[rVV10] SrPb2O2I2 (space group C2/m), +1% biaxial strain in the (001) plane: average volume per atom = 29 Å^3/atom
[MACE-MPA-0 (machine-learned potential)] Mo1 Si2 V2 (space group P4/mbm, #127): average volume per atom = 13 Å^3/atom
[LDA] Al4 As1 Bi2 Sb1 (space group P2/m, #10): average volume per atom = 23 Å^3/atom
[mBEEF] SrSiF6 (space group R-3): average volume per atom = 17 Å^3/atom
[PBEsol] Al1 As5 B1 Ga3 (space group Imm2, #44): average volume per atom = 21 Å^3/atom
[HISS+SOC] Cl4 Cs1 Li3 (space group Cmmm, #65): average volume per atom = 23 Å^3/atom
[rSCAN] Cu1 Sn1 Zr1 (space group P6_3mc, #186): average volume per atom = 19 Å^3/atom
[rigid-ion Morse (force field)] O3 Si1 Zn1 (space group R32, #155): average volume per atom = 9 Å^3/atom; vs lab value: O3 Si1 Zn1 (C2/c): volume = 11.05 Å³/atom (diffraction)
[LDA] Ca1 Ga2 O4 (space group Fd-3m, #227): average volume per atom = 11 Å^3/atom; vs lab value: Ca1 Ga2 O4 (P21/c): volume = 13.29 Å³/atom (diffraction)
[HSE12] Al1 C1 O1 Y1 (space group R-3m, #166): average volume per atom = 13 Å^3/atom
[EAM (force field)] Ni1 Ta1 (space group P4/nmm, #129): average volume per atom = 14 Å^3/atom
[PBEsol] β-BeO, +2% [110] uniaxial strain: average volume per atom = 7 Å^3/atom; vs lab value: unstrained BeO (P42/mnm): volume = 6.97 Å³/atom (diffraction)
[HSE06] Co2 Ir1 Ti3 (space group P4/mmm, #123) (remark: doubtful): average volume per atom = 14 Å^3/atom
[PBEsol] B3 MgSe, pressure: 1 GPa: average volume per atom = 26 Å^3/atom
[r2SCAN+SOC] N5 Ta2 V2 Zr1 (space group P3m1, #156): average volume per atom = 10 Å^3/atom
[MS0] In3 V4 (space group P6/mmm, #191) (remark: not the ground state; doubtful): average volume per atom = 17 Å^3/atom
[LDA] Ba1 Hf1 O8 V2 (space group P-3m1, #164), biaxial ε∥ = -1%, (10-10) plane: average volume per atom = 16 Å^3/atom
[PBEsol] Pd3 Se2 (space group R32, #155), pressure: 5 GPa: average volume per atom = 18 Å^3/atom
[r2SCAN] N3 Ta2 Ti1 (space group P-62c, #190): average volume per atom = 11 Å^3/atom
[PBEsol] Cl3 K1 (space group R-3m, #166): average volume per atom = 38 Å^3/atom
[r2SCAN+rVV10] NbAs (space group I41md), +1% biaxial strain in the (110) plane: average volume per atom = 18 Å^3/atom; vs lab value: unstrained NbAs (I41md): volume = 17.39 Å³/atom (diffraction)
[PBEsol] Au1 Ba2 Bi1 (space group Fm-3m, #225): average volume per atom = 34 Å^3/atom
[PET-OMat-S (machine-learned potential)] Cs1 Pb1 Sb1 (space group R3m, #160): average volume per atom = 45 Å^3/atom
[r2SCAN] Cd3Zn2STe4 (space group Cm): average volume per atom = 30 Å^3/atom
[PBEsol] GaAsS4 (space group I-4): average volume per atom = 23 Å^3/atom
[r2SCAN+rVV10] Nb1 Si6 W2 (space group C222, #21): average volume per atom = 14 Å^3/atom
[rVV10] Ge3 Pt1 Se4 Te4 (space group Cm, #8): average volume per atom = 26 Å^3/atom
[r2SCAN] Al1 As3 Ga3 P1 (space group R3m, #160), pressure: 4 GPa: average volume per atom = 21 Å^3/atom
[r2SCAN] Al2 N5 Sc2 Y1 (space group R3m, #160): average volume per atom = 11 Å^3/atom
[MACE-MPA-0 (machine-learned potential)] Al1 Be1 In1 S4 (space group I-4, #82): average volume per atom = 21 Å^3/atom
[PBEsol] Ca1 Ni3 Si6 Sr2 (space group C2/m, #12): average volume per atom = 18 Å^3/atom
[r2SCAN+D3(BJ)] Mg2Hf2AsP3 (space group Pm), at 3 GPa: average volume per atom = 18 Å^3/atom